crystal	symmetry	case	method	remark	result	measured
PtS2	P-3m1	-	LDA	-	volume 16.5 Å³/atom	volume 18.26 Å³/atom (diffraction)
Si<sub>3</sub>Ge<sub>2</sub>Sn	Imm2, orthorhombic	-	GGA-PBEsol	-	volume 23.1 Å³/atom	-
MgGeN<sub>2</sub>	R3m, rhombohedral	-	PET-OMat-S (machine-learned potential)	-	shear modulus (Hill average) 69.96 GPa; Young's modulus (Hill average) 176.9 GPa; elastic constant C11 239.1 GPa; elastic constant C12 84.03 GPa; elastic constant C13 49.20 GPa; elastic constant C33 283.9 GPa	-
W<sub>5</sub>Mo<sub>2</sub>(110) surface	C2/m, monoclinic	8.6 Å film	MS2	-	density of states within about 0.2 eV of the Fermi level 0.829 states/eV per atom	-
VF<sub>4</sub>	-	Sc replacing vanadium in a sheet, 1 in 4	GGA-PBEsol	-	net spin moment of the cell 2 μB; largest spin moment on one atom 0.875 μB	-
Ta<sub>2</sub>NbIr(110) surface	Fm-3m, cubic	9.0 Å film	r²SCAN	-	surface energy 2.68 J/m2	-
6R-PbI<sub>2</sub>	-	-	PET-MAD-S 1.6+D3(BJ) (machine-learned potential)	-	volume 42.6 Å³/atom	volume 41.84 Å³/atom (diffraction)
Pd<sub>2</sub>CdHg<sub>3</sub>Al<sub>2</sub>	Pm, monoclinic	-	r²SCAN	doubtful: it includes the strain energy of another functional's geometry	formation energy -0.20 eV/atom	-